First-principles data

evGW0@r2SCAN predicts that B3 AlAs (-0.75% biaxial strain in the (110) plane) has a theoretical band gap of 2.17 eV. Experimentally, unstrained AlAs (F-43m) has a band gap of 2.16 eV (approximate).
DFT (r2SCAN) predicts that Ir1 Li1 O6 Rb2 (Fm-3m, #225) has a formation energy of -1.12 eV per atom.
DFT-PBEsol gives I6 Pb1 Tl1 Y1 (P312, #149) an elastic constant C13 of 10.21 GPa, an elastic constant C33 of 14.48 GPa, an elastic constant C44 of 5.77 GPa, a Poisson's ratio (Hill average) of 0.360, a longitudinal speed of sound in a polycrystal of 1.939 km/s and a transverse speed of sound in a polycrystal of 0.907 km/s.
hybrid DFT (HSE06) gives Cr1 Pt3 (Pm-3m, #221) (on the lattice of CrAu3) a magnetic moment of 0.69 μB per atom. Measurements on Cr1 Pt3 (Pm-3m) find a net moment of 0.63 μB/atom (from the magnetisation, on an annealed alloy).
PET-OMat-S+D3(BJ) (machine-learned potential) gives Cd4ZnS5 (I-4m2) (remark: without LO-TO splitting) a highest zone-center phonon of 302 cm⁻¹.
r2SCAN+D3(BJ) gives As3 In4 N1 (Amm2, #38) a volume of 24.5 Å³ per atom.
PET-MAD-S 1.6 (machine-learned potential) gives scheelite-type SrMoO4 (+1.5% biaxial strain in the (100) plane) an energy relative to the unstrained cell of 2.045 meV/atom and a mean in-plane stress, positive in tension of 1.506 GPa.
SG4 gives Ag1 B2 Cu1 S2 Se2 (C2, #5) (remark: doubtful: it includes the strain energy of another functional's geometry) an energy of mixing from CuBSSe and AgBSSe in the I212121 structure of 25.46 meV/atom.
rVV10 gives Cu5 Ga1 (Cmmm, #65) (+1% biaxial strain in the (001) plane) a density of states within about 0.2 eV of the Fermi level of 0.317 states/eV per atom.
PET-MAD-S 1.6 (machine-learned potential) gives Al1 B1 N2 (P-4m2, #115) (+0.75% shear strain between [100] and [001]) an energy relative to the unstrained cell of 0.315 meV/atom and a shear stress of 1.710 GPa.
AM05 gives Bi1 La1 Ni1 (F-43m, #216) (+3.6% shear strain between [001] and [110]) an energy relative to the unstrained cell of 2.822 meV/atom and a shear stress of 1.026 GPa.
PET-OMat-S (machine-learned potential) predicts that Al3 Fe4 Ge1 (P4/mmm, #123) (remark: without LO-TO splitting) has a highest zone-center phonon of 337 cm⁻¹.
HISS predicts that Cu2MnSnS4 (I-4) (on the lattice of Cu2MgSnS4) has a magnetic moment of 0.62 μB per atom. When unstrained Cu2MnSnS4 (I-42m) is measured, the saturation moment per atom is 0.5875 μB (in a saturating field, 1.4 K, vibrating-sample magnetometry).
DFT-PBEsol predicts that Al1 Ca1 Si1 (P4/nmm, #129) (remark: without LO-TO splitting) has a highest zone-center phonon of 336 cm⁻¹.
PBEsol+D3(BJ) gives Al4 As6 B1 Ga1 (Cm, #8) (on the lattice of GaAl4BP6) a theoretical smallest direct gap of 0.695 eV.
PET-OMat-S (machine-learned potential) predicts that Bi1 Cu3 Se4 (P-43m, #215) has a volume of 23.9 Å³ per atom.